When In3GaSe2S2 in R3m (under biaxial strain of +0.8% in the (0001) plane) is calculated with MACE-MPA-0+D3(BJ) (machine-learned potential), the atomic volume is 27.6 Å3/atom.
We ran DFT (PBEsol) on ScBiFe2O6 in P4/mmm and found that its atomic volume is 10.4 Å3/atom.
When SnCdO2 in P4mm is calculated with rev-vdW-DF2, the atomic volume is 18.8 Å3/atom.
We ran DFT (PBEsol) on PbAl2HfO6 in P4/mmm (at 6 GPa) and found that its atomic volume is 9.8 Å3/atom.
When Pb3C2Ge in Cm is calculated with DFT (r2SCAN), the atomic volume is 22.7 Å3/atom.
We ran DFT (r2SCAN) on Ga2AlN3 in Imm2 (uniaxial [010] strain of +2%) and found that its atomic volume is 11.2 Å3/atom.
When Rb2SeBr6 in Fm-3m is calculated with DFT (r2SCAN), the atomic volume is 33.4 Å3/atom.
Experiment gives unstrained InSb (F-43m) a volume of 34.12 Å³/atom (diffraction). When rock-salt indium monoantimonide (uniaxial [111] strain of +1%) is calculated with PET-MAD-S 1.6 (machine-learned potential), the atomic volume is 28.2 Å3/atom.
When InGaPAs in Pm (under biaxial strain of -1.5% in the (100) plane) is calculated with DFT (PBEsol), the atomic volume is 23.4 Å3/atom.
When TiSiO4 in F-43m (-0.75% biaxial strain in the (001) plane) is calculated with DFT (PBE), the atomic volume is 20.9 Å3/atom.
We ran PET-MAD-S 1.6 (machine-learned potential) on MgNi2P in Pnma (uniaxial [001] strain of -1%) and found that its atomic volume is 12.5 Å3/atom.
Experimentally, Cu (Fm-3m) has a volume of 11.81 Å³/atom (diffraction). We ran DFT (PBE) on Cu in Fm-3m and found that its atomic volume is 11.8 Å3/atom.
When ScInN2 in R-3m (+1% biaxial strain in the (0001) plane) is calculated with DFT (PBEsol), the atomic volume is 12.1 Å3/atom.
We ran revPBE on IrCo3Si4 in R3 and found that its atomic volume is 11.8 Å3/atom.
We ran DFT (r2SCAN) on GaAlInP3 in P3m1 (P3m1 order with 33% unlike pairs) and found that its atomic volume is 22.1 Å3/atom.
When HfSSe in P3m1 is calculated with rev-vdW-DF2, the atomic volume is 23.2 Å3/atom.